Grüneisen parameter at 300 K: calculated and measured

diamond-cubic Ge: calculated: r2SCAN 0.801; PBEsol 0.756; LDA 0.703; PBE 0.814; PET-OMAD-S (machine-learned potential) 0.611 | lab: 0.785 (295 K, from compiled thermal expansion); 0.77 (diamond); 0.8 (thermal Grüneisen parameter)
hexagonal close-packed Lu: calculated: PET-OMAD-S (machine-learned potential) 0.942; PBEsol 0.854 | lab: 1.15 (hcp)
Cr (Im-3m): calculated: PBE 1.613; PET-OMAD-S (machine-learned potential) 1.921; r2SCAN 1.31; PBEsol 1.614 | lab: 1.5 (bcc)
sillimanite (Al2SiO5): calculated: r²SCAN, quasi-harmonic to first order 0.59 | lab: 0.771 (sillimanite, 298 K)
wurtzite ZnO: calculated: PBEsol 0.539; PET-OMAD-S (machine-learned potential) 0.618; r²SCAN, quasi-harmonic to first order 0.65; first-order quasi-harmonic phonons in HSE06 (with r²SCAN's k-mesh correction) 0.74; r2SCAN 0.6 | lab: 0.81; 0.814 (zincite, 298 K); 0.806 (wurtzite, single crystal, 293 K, ultrasonic pulse)
scheelite-type CaMoO4: calculated: PET-OMAD-S (machine-learned potential) 1.413; r2SCAN 1.241; PBEsol 1.246 | lab: 0.884 (293 K, Hill average from single-crystal elastic constants)
perovskite KMgF3 (Pm-3m): calculated: a learned potential, quasi-harmonic to first order, on a structure that the potential relaxed and DFT didn't 1.44; PBEsol 1.436; PBE 1.441; PET-OMAD-S (machine-learned potential) 1.43; LDA 1.445; r²SCAN, quasi-harmonic to first order 1.45; PBEsol, quasi-harmonic to first order 1.49 | lab: 1.6
B2 CsBr: calculated: PBEsol 2.22; PET-OMAD-S (machine-learned potential) 2.231; LDA 2.052; r2SCAN 2.07 | lab: 2 (CsCl structure, high-temperature limit); 1.93 (298.15 K, thermodynamic); 2.008 (CsCl type, single crystal, 286 K, ultrasonic pulse)
zinc-blende CdTe (F-43m): calculated: r²SCAN+rVV10 0.48; r²SCAN+rVV10, quasi-harmonic to first order 0.47; PBEsol 0.558; LDA 0.503; r2SCAN 0.62 | lab: -0.85 (limit T to 0 K, from thermal data)
cubic BaF2: calculated: PBEsol 1.696; r2SCAN 1.65; LDA 1.578; r²SCAN, quasi-harmonic to first order 1.65; PET-OMAD-S (machine-learned potential) 1.903 | lab: 1.57 (fluorite, thermal expansion data); 1.8 (298 K); 1.797 (fluorite, 298 K)
rutile NiF2: calculated: r²SCAN+U, quasi-harmonic to first order 0.89 | lab: 0.88
fcc Pt: calculated: PBEsol 2.571; PET-OMAD-S (machine-learned potential) 2.8; PBE 2.639; r2SCAN 2.75 | lab: 2.54 (fcc, 298 K, from expansion, compressibility and heat capacity)
rock-salt CaO (Fm-3m): calculated: PBE 1.651; LDA 1.552; r2SCAN 1.544; PET-OMAD-S (machine-learned potential) 1.525; r²SCAN, quasi-harmonic to first order 1.57; first-order quasi-harmonic phonons in HSE06 (with r²SCAN's k-mesh correction) 1.6; PBEsol 1.599 | lab: 1.27; 1.19; 1.31; 1.35 (300 K)
wulfenite (PbMoO4) (I41/a): calculated: PET-OMAD-S (machine-learned potential) 1.512; PBEsol 1.573; PBEsol, quasi-harmonic to first order 1.72 | lab: 1.362 (298 K, Hill average from single-crystal elastic constants, ultrasonic pulse); 1.393 (298 K, Hill average from single-crystal elastic constants, ultrasonic pulse)
rock-salt CsF (Fm-3m): calculated: LDA 1.605; PET-OMAD-S (machine-learned potential) 1.816; PBEsol, quasi-harmonic to first order 1.84; r2SCAN 1.69; PBE 1.925; PBEsol 1.79 | lab: 1.49 (expansion)
post-perovskite CaPtO3: calculated: PBEsol, quasi-harmonic to first order 1.34; r²SCAN, quasi-harmonic to first order 1.32; PBEsol 1.336; PET-OMAD-S (machine-learned potential) 1.332; r2SCAN 1.311 | lab: 1.16 (291 K, expansion and compression by neutron powder diffraction)